{"compound": "CdI2-type MgI2", "system": "applied [1-100]–[11-20] shear of +3.38%", "method": "HSE06@PBE", "theoretical direct band gap [eV]": 4.683}
{"compound": "HfSi3O8", "space_group": "No. 5", "system": "at the lattice parameters of GeSi3O8", "method": "mBJ", "theoretical direct band gap [eV]": 7.825}
{"compound": "MgZnO2", "space_group": "No. 156", "system": "+3% (0001) biaxial strain, out-of-plane dimension fixed", "method": "r2SCAN", "theoretical direct band gap [eV]": 2.088, "lab value": "MgZnO2 (alloy, P63mc): band gap 4.5 eV (film)"}
{"compound": "InGaAlP3", "space_group": "Cm", "system": "+1.5% biaxial strain in the (100) plane, other dimensions held", "method": "HSE06@PBE", "theoretical direct band gap [eV]": 2.036}
{"compound": "LaYAl2O6", "space_group": "No. 44", "method": "PBE0@PBE", "theoretical direct band gap [eV]": 6.806}
{"compound": "Ruddlesden-Popper Sr2SnO4", "space_group": "No. 139", "system": "+0.8% isotropic strain within the (110) plane", "method": "HSE06@PBE", "theoretical direct band gap [eV]": 4.747, "lab value": "unstrained Sr2SnO4 (Cmce): optical gap 4.6 eV (roughly, at an unstated temperature, by optical absorption)"}
{"compound": "Ga2Al2AsSb3", "space_group": "No. 160", "system": "ε = -2.25% along [0001], all other strain components zero", "method": "PBEsol", "theoretical direct band gap [eV]": 0.348}
{"compound": "Ag2TeO3", "space_group": "C2/m", "system": "-1% uniaxial strain along [100]", "method": "PBEsol", "theoretical direct band gap [eV]": 0.957}